First-principles data

1. Fe₂O₄Yb [R3̄m]: BLYP magnetic moment 0.07 μ_B/atom
2. olivine-type Cd2GeO4 [Pnma]: r2SCAN+D3 lattice constant a 11.119 Å, b lattice parameter 6.575 Å, cell length c 5.210 Å [measured: a = 11.12, b = 6.57, c = 5.19 Å (diffraction, on the paper's own axes)]
3. B33 HfPt [Cmcm]: r²SCAN formation energy -1.26 eV/atom [measured: formation enthalpy -226 kJ/mol (experimental value quoted from Gachon et al.)]
4. AlTi4N3 [P63/mmc]: rev-vdW-DF2 volume 11.2 Å³/atom [measured: volume 11.33 Å³/atom (diffraction)]
5. α-gallium(III) fluoride: vdW-DF2 lattice constant a 5.047 Å, cell length c 13.471 Å [measured: a = 5.012, c = 12.99 Å (293 K, diffraction)]
6. BFe₁₄Y₂ [P4₂/mnm]: PBE+D3 local spin moment on Y 0.21 μ_B, local spin moment on Fe 2.68 μ_B, local spin moment on B 0.15 μ_B [measured: ordered moment 2.71 μB (for Fe, 20 K, 4e site, neutron diffraction)]
7. H-form phosphorus(V) oxide: r2SCAN+D4 calculated band gap Eg 6.54 eV [measured: P4O10 (amorphous): optical gap 8.6 eV (UV absorption edge)]
8. cubic SrTiO3 [Pm-3m]: AM05 rigidity modulus μ of the isotropic aggregate 116 GPa, isotropic modulus of elasticity E 287 GPa, isotropic Poisson's ratio 0.236, elastic constant C11 340 GPa, elastic constant C12 102 GPa, elastic constant C13 102 GPa [measured: shear modulus 115 GPa, Young's modulus 285 GPa, Poisson's ratio 0.23, C11 322 GPa (cubic perovskite, resonant ultrasound spectroscopy), C12 104 GPa (cubic perovskite, resonant ultrasound spectroscopy)]
9. Ba₂O₈V₂Zn [P2₁/c], at the r2SCAN geometry: HSE calculated smallest direct band-gap energy Eg,dir 5.16 eV
10. rutile ZnF2 [P42/mnm]: revPBE+D3 (remark: without LO-TO splitting) highest optical phonon frequency at Γ 492 cm⁻¹ [measured: highest zone-centre phonon 522 cm⁻¹ (rutile, B2g Raman)]
11. rutile iron difluoride: HSEsol (remark: in its own antiferromagnetic order) magnetic moment 0.00 μ_B/atom [measured: FeF2 (amorphous): saturation moment per atom 1.3 μB (film, approximate; saturated at high field, below 21 K, magnetization)]
12. half-Heusler PtSnTi [F4̄3m]: HSEsol calculated band gap Eg 1.36 eV
13. rock-salt potassium fluoride: HSEsol optical permittivity ε_opt 1.91 [measured: electronic permittivity 1.85]
14. C54-titanium disilicide: PBE+D3 elastic constant C33 443 GPa, elastic constant C44 76.5 GPa, elastic constant C66 129 GPa
15. Ge₃Mo₅ [P6₃/mcm]: AM05 formation energy -0.08 eV/atom
16. B₂CsNbO₆ [Pmn2₁]: r2SCAN+D3 lattice constant a 7.562 Å, b lattice parameter 3.971 Å, cell length c 9.712 Å [measured: a = 7.527, b = 3.988, c = 9.717 Å (diffraction, on the paper's own axes)]
17. KNb₃O₈ (potassium triniobate) [Cmcm]: HSE lattice constant a 3.784 Å, b lattice parameter 21.485 Å, cell length c 8.966 Å [measured: a = 3.799, b = 21.16, c = 8.903 Å (diffraction, on the paper's own axes)]
18. V₆O₁₃ (hexavanadium tridecaoxide) [C2/m]: r2SCANh lattice constant a 11.880 Å, b lattice parameter 3.643 Å, cell length c 10.125 Å, angle between the a and c axes 100.89 ° [measured: a = 11.922, b = 3.68, c = 10.138 Å (on the paper's own axes)]
19. rock-salt samarium(II) telluride, explicit 4f valence electrons: RPBE volume 36.2 Å³/atom
20. InI (indium monoiodide) [Cmcm], using r2SCAN+D4 cell and atomic positions: r²SCAN (remark: of the electrons alone, at long wavelengths) n 2.95, linear birefringence 0.230
21. 1:2 ordered perovskite barium magnesium tantalum oxide: GGA-PBEsol volume 13.5 Å³/atom [measured: volume 13.65 Å³/atom (diffraction)]
22. ErPdSb [F4̄3m]: HSE06+D3 elastic constant C33 182 GPa, elastic constant C44 62.8 GPa, elastic constant C66 62.8 GPa
23. Cs₂PdSe₈ [I4₁/acd]: BLYP lattice constant a 15.981 Å, cell length c 14.298 Å
24. kagome Fe₃Sn₂ [R3̄m]: GGA-PBEsol longitudinal velocity of sound 4.86 km s⁻¹, transverse sound velocity 2.73 km s⁻¹, Debye temperature TD 362 K
25. gamma-Ge3N4 [Fd-3m], on the r2SCAN structure: LC-ωPBE calculated smallest direct band-gap energy Eg,dir 8.60 eV
26. O'3-sodium nickel dioxide: BEEF-vdW volume 10.4 Å³/atom [measured: volume 9.98 Å³/atom (diffraction)]
27. scheelite SrWO4 [I41/a]: r2SCAN+D4 (remark: without LO-TO splitting) highest optical phonon frequency at Γ 934 cm⁻¹ [measured: highest zone-centre phonon 921 cm⁻¹ (room-temperature Raman scattering)]
28. β-FeSe [P4/nmm]: r2SCANh volume 22.8 Å³/atom [measured: volume 19.68 Å³/atom (293 K, diffraction)]
29. NiSO4 [Cmcm]: revPBE+D3 (remark: D3 may have made this false) lattice constant a 5.217 Å, b lattice parameter 7.873 Å, cell length c 6.302 Å [measured: a = 5.155, b = 7.842, c = 6.338 Å (diffraction, on the paper's own axes)]
30. chalcopyrite lithium indium ditelluride: PBE0 calculated smallest direct band-gap energy Eg,dir 2.93 eV [measured: band gap 1.5 eV (tetragonal, direct)]
31. YCu2 [Imma]: r²SCAN lattice constant a 4.285 Å, b lattice parameter 6.868 Å, cell length c 7.203 Å [measured: a = 4.308, b = 6.891, c = 7.303 Å (diffraction, on the paper's own axes)]
32. chalcopyrite CdGeAs2 [I-42d]: AM05 B0 58 GPa [measured: bulk modulus 69.7 GPa]